DFT results

ScRh2PtB (#123)
functional: rev-vdW-DF2
ΔH_f: -0.8 eV atom⁻¹

zinc-blende AlP (F-43m), -3% biaxial strain in the (111) plane
functional: PET-OMAD-S (machine-learned potential)
strain energy: 21.14 meV/atom
⟨σ_∥⟩ (tension positive): -5.690 GPa

W2TiMoSi4 (Pm)
functional: DFT (PBEsol)
theoretical bandgap energy: 0.0 eV

Mg6ZnO7 (I4/mmm), +1.6% biaxial strain in the (110) plane
functional: r2SCAN meta-GGA
theoretical minimum direct band gap: 4.331 eV

BeCu2GeS4 (#121), using the BeCu2SiS4 cell parameters
functional: HSE06 hybrid DFT
theoretical bandgap energy: 1.8 eV

SrMgCuGa (#160)
functional: MACE-MPA-0 (machine-learned potential)
shear modulus (VRH average): 17.91 GPa
E_Hill: 45.53 GPa
elastic constant C11: 77.03 GPa
elastic constant C12: 25.81 GPa
elastic constant C13: 22.26 GPa
elastic constant C33: 32.54 GPa

PdAgZn2 (#225)
functional: HISS
DOS near E_F (about ±0.2 eV): 0.249 states/eV per atom
average Fermi velocity: 14.22 10⁵ m/s
shear modulus (VRH average): 33.34 GPa
E_Hill: 91.66 GPa
elastic constant C11: 134.5 GPa
elastic constant C12: 115.5 GPa

Y3LuGa2B2 (Cm)
functional: PBEsol+SOC
DOS near E_F (about ±0.4 eV): 0.732 states/eV per atom

Ti3C2Si MAX phase
functional: r2SCAN meta-GGA
a-axis lattice constant: 3.067 Å
unit-cell edge length c: 17.68 Å
ρ_calc: 4.511 g/cm^3
mean nearest-neighbor separation: 2.206 Å
observed: a = 3.068 Å, density 4.5 g/cm³ (312 MAX phase)

BaAs2 (P21/m)
functional: DFT-LDA
remark: doubtful: it includes the strain energy of another functional's geometry
ΔH_f: -0.8 eV atom⁻¹

PdPt3Zn4 (#123)
functional: r²SCAN+D3(BJ)-ATM+SOC
ΔH_f: -0.6 eV atom⁻¹

InGa2Al3Sb6 (#156), at 1 GPa
functional: HSE06 hybrid DFT
a-axis lattice constant: 4.371 Å
unit-cell edge length c: 21.46 Å
ρ_calc: 4.984 g/cm^3
mean nearest-neighbor separation: 2.661 Å
shortest Al–neighbor distance in the first coordination shell: 2.645 Å
maximum first-shell bond length around aluminum: 2.669 Å

CrRh2Sn (#139), +2% axial strain in the [110] direction
functional: r2SCAN meta-GGA
DOS near E_F (about ±0.4 eV): 0.551 states/eV per atom
highest zone-center phonon frequency of the computed cell: 241.7 cm-1
highest spin moment of any atom: 3.269 μ_B
strain energy: 4.142 meV/atom
stress along the uniaxial loading direction (positive for tension): 3.968 GPa

Mg6NiPtPd4 (#139), -1.6% axial strain in the [001] direction
functional: rMS-RPBEl
DOS near E_F (about ±0.4 eV): 0.314 states/eV per atom

Rb2MgI4 (#139)
functional: r2SCAN meta-GGA
ρ_calc: 3.784 g/cm^3
mean nearest-neighbor separation: 3.128 Å
a-axis lattice constant: 5.817 Å
unit-cell edge length c: 18.23 Å
average Rb-site bond length (9 nearest neighbors): 3.957 Å

TaNb2Mn3 (P4/mmm)
functional: HSEsol
theoretical bandgap energy: 0.0 eV

Pd5Cd (#10)
functional: r2SCAN meta-GGA
DOS near E_F (about ±0.4 eV): 0.984 states/eV per atom
highest zone-center phonon frequency of the computed cell: 211.2 cm-1

Y3ScCu4Si4 (C2/m)
functional: PET-OMat-S (machine-learned potential)
volume: 18 Å³ per atom

RhNiSi2 (#99)
functional: rMS-RPBEl
DOS near E_F (about ±0.2 eV): 0.331 states/eV per atom
average Fermi velocity: 5.192 10⁵ m/s

Mg2Ge2PAs3 (#5)
functional: r2SCAN meta-GGA
volume: 24 Å³ per atom

Sr2In2O5 (#121)
functional: DFT (PBEsol)
harmonic mean of the directional hole effective masses: 1.881 m_e
shear modulus (VRH average): 33.43 GPa
E_Hill: 90.84 GPa
elastic constant C11: 134.6 GPa
elastic constant C12: 75.31 GPa

GaBiO4 (Cmmm)
functional: DFT-LDA
remark: without LO-TO splitting
maximum zone-center phonon frequency (no LO-TO splitting): 721 cm-1

MgHgS2 (R-3m), at 6 GPa
functional: vdW-DF-C09
volume: 21 Å³ per atom

YTiSb (P4/nmm)
functional: DFT (PBEsol)
ρ(300 K): 44 uOhm cm

MgTe (#225)
functional: B1WC
theoretical bandgap energy: 1.2 eV
observed: MgTe (F-43m): band gap 3.67 eV (2 K)

Mo2In3Sb (Fmm2)
functional: AM05
remark: doubtful: it includes the strain energy of another functional's geometry
ΔH_f: 0.1 eV atom⁻¹

CaY2SnO6 (#146), under biaxial strain of +3% in the (10-10) plane
functional: HSE06 hybrid DFT
theoretical bandgap energy: 5.1 eV

BiAs3S6 (#11)
functional: DFT-LDA
harmonic mean of the directional hole effective masses: 0.766 m_e

ordered Sr0.5Ca0.5N2 (#5)
functional: r2SCAN meta-GGA
DOS near E_F (about ±0.4 eV): 0.451 states/eV per atom

Rb2LaBiS4 (#10)
functional: PET-OMAD-S (machine-learned potential)
Debye temperature Θ_D from the average sound velocity: 225.4 K

Ti3RhCo2 (#123)
functional: DFT-LDA
remark: doubtful
total magnetic moment per atom: 0.0 μB/atom

MgCu2InGaS5 (#8)
functional: HSE06 hybrid DFT
ρ_calc: 3.980 g/cm^3
mean nearest-neighbor separation: 2.339 Å
a-axis lattice constant: 20.24 Å
b: 3.871 Å
unit-cell edge length c: 5.488 Å
lattice angle β of the conventional cell: 105.6 °